First-principles data

r2SCANh predicts that AlAs2LiZn (#43) has a magnetic moment of 0.0 μ_B/atom.
DD-r2SCANH with spin-orbit coupling gives NaReO4 (I41/a) a DD-r2SCANH minimum direct gap minus fundamental gap of 0.00 eV.
Experiment gives O4SbTa (Pnna) a volume of 13.37 Å³/atom (diffraction). r2SCAN+D4 gives O4SbTa (#15) a mean atomic volume of 14 Å³/atom.
r2SCAN+rVV10 predicts that Cl3Li4NbS2 (#194) has a mean atomic volume of 16 Å³/atom.
r2SCAN gives As2Eu4O (#139) a shear modulus G of 35.2 GPa and an E of 87 GPa.
Experimentally, Ca(IO3)2 (P21/c) has a volume of 15.66 Å³/atom (diffraction). r2SCAN predicts that calcium iodate (#15) has a mean atomic volume of 16 Å³/atom.
r2SCAN gives F2Rb (#139) a mean atomic volume of 20 Å³/atom.
HSE06 gives F6InIr (#225) a theoretical direct gap Eg^dir of 2.80 eV.
r2SCAN predicts that LiPSr (#62) has a ρ of 3.20 g cm⁻³, an energy above the convex hull of competing phases of 6 meV per atom and an E_coh of 3.40 eV/atom.
r2SCAN predicts that sodium lutetium tetrafluoride (#141) has a ΔEf of -3.9 eV/atom.
PBE predicts that CsGaCl4 (P-421c) has a theoretical Eg of 4.6 eV.
r2SCAN+U predicts that CdF5Ni (#2) has a mean atomic volume of 13 Å³/atom.
HSE06 predicts that HfMg2O4 (#74) has a theoretical direct gap Eg^dir of 6.00 eV.
r2SCAN gives Y2Hf2O7 (Ama2) a magnetic moment of 0.0 μ_B/atom.
the RPA on formation and cohesion (on PBEsol's orbitals) gives AsB2TcTi4 (#140) a cohesive energy E_coh from ACFDT-RPA of 5.65 eV/atom.
HSE06 gives beryllium silicon nitride (#6) a ΔEf of -1.3 eV/atom.